DFT results

We ran SevenNet-l3i5+D3(BJ) (machine-learned potential) on CaGeF6 (space group Fm-3m) and found that its volume is 17.0 Å³/atom.
We ran DFT (PBEsol) on HfFe5 (space group F-43m) (+3.6% uniaxial strain along [110], other dimensions held) and found that its frequency of the lowest Γ-point optical mode (negative values denote imaginary frequencies) is 146.7 1/cm.
When ScAgS2 (space group No. 156) is calculated with DFT (PBEsol), the computed minimum direct band gap is 1.889 eV.
We ran r2SCAN+D3(BJ)-ATM on PdAg5 (space group No. 65) (+0.8% biaxial strain in the (100) plane) and found that its DOS within ~0.2 eV of EF is 0.246 states/eV per atom, its ΔE vs. the undeformed cell is 0.654 meV/atom and its average in-plane stress (tensile positive) is 0.802 GPa.
When FeCo2NiN (space group P4/mmm) (on the lattice of FeCo2PdN) is calculated with rVV10, the net magnetization is 1.25 μB/atom.
When Cu2TlAlSeS3 (space group No. 1) is calculated with HISS, the volume is 21.0 Å³/atom.
When MgScCu2 (space group P63/mmc) is calculated with DFT (PBEsol), the formation enthalpy is -0.18 eV/atom.
When CsLuS2 (space group No. 166) is calculated with r2SCAN meta-GGA, the frequency of the lowest Γ-point optical mode (negative values denote imaginary frequencies) is 51.39 1/cm.
When SrAgSi3 (space group No. 107) is calculated with r2SCAN meta-GGA, the DOS within ~0.2 eV of EF is 0.210 states/eV per atom, the direction-averaged Drude plasma frequency is 5.348 eV, the basal-plane Drude plasma energy ħω_p is 6.323 eV, the Drude plasma energy ħω_p along the c axis is 2.414 eV, the bulk resistivity × MFP, directional mean is 18.34 10⁻¹⁶ Ω m² and the basal-plane ρλ is 13.64 10⁻¹⁶ Ω m².
When SrCoSi (space group No. 129) is calculated with DFT (PBEsol), the volume is 21.9 Å³/atom.
When Mg3Cu2In (space group No. 123) (+1.5% biaxial strain in the (001) plane) is calculated with DFT (PBEsol), the computed energy band gap is 0.00 eV.
We ran DFT-LDA on CoCd2O3 (space group Cc) (remark: not the ground state) and found that its DOS within ~0.4 eV of EF is 0.505 states/eV per atom, its near-EF spin polarization is -89.22 % and its largest atomic spin magnetic moment is 2.637 μ_B.
When PtNi2Zn (space group No. 119) is calculated with MACE-MPA-0 (machine-learned potential), the frequency of the lowest Γ-point optical mode (negative values denote imaginary frequencies) is 130.1 1/cm.
When LuIr (space group No. 194) (-2.4% uniaxial strain along [0001]) is calculated with DFT (PBEsol), the volume is 21.1 Å³/atom. In experiments on unstrained LuIr (Pm-3m), the volume is 18.46 Å³/atom (diffraction).
We ran DFT (PBEsol) on Ir3Ge (space group No. 140) and found that its K0 is 314 GPa.
We ran r2SCAN meta-GGA on Mg5CdZn4Sn2 (space group No. 139) (+2.4% biaxial strain in the (001) plane) and found that its a-axis length is 4.532 Å, its c lattice constant is 23.36 Å, its density is 5.073 g/cm3, its mean nearest-neighbour (NN) spacing is 2.910 Å, its d_min(Mg–first shell) is 2.840 Å and its maximum first-shell Mg–neighbour separation r_max is 3.264 Å.
We ran DFT (PBEsol) on Ti2Cr (space group Cmcm) (-0.5% biaxial strain in the (001) plane) and found that its frequency of the lowest Γ-point optical mode (negative values denote imaginary frequencies) is 114.0 1/cm.
When BaMgO2 (space group No. 152) is calculated with HSE06 hybrid DFT, the computed minimum direct band gap is 4.879 eV.
When Hf2ZrSe6 (space group Cm) is calculated with PET-MAD-S 1.6 (machine-learned potential), the volume is 25.6 Å³/atom.
When Ca3S2Se (space group No. 164) is calculated with PET-MAD-S 1.6 (machine-learned potential), the frequency of the lowest Γ-point optical mode (negative values denote imaginary frequencies) is 109.3 1/cm, the mean phonon thermal conductivity κph at a temperature of 300 K is 8.528 W/mK, the κL perpendicular to c at 300 K is 9.074 W/mK, the κL along the c axis at 300 K is 7.434 W/mK and the average lattice thermal conductivity of the isotopically pure crystal at 300 K is 8.945 W/mK.
We ran r2SCAN+D3(BJ)-ATM on KAgAu2Se2 (space group C2/m) and found that its hole eff. mass (directional harmonic avg.) is 0.451 m₀.
We ran HISS+SOC on MgCdSe2 (space group No. 160) and found that its computed energy band gap is 2.42 eV.
We ran GFN1-xTB (tight binding) on SbAl3P4 (space group No. 156) and found that its frequency of the lowest Γ-point optical mode (negative values denote imaginary frequencies) is -53.19 1/cm.
When Sr4Mg4Si3Ge (space group Pm) is calculated with DFT (PBEsol), the volume is 24.8 Å³/atom.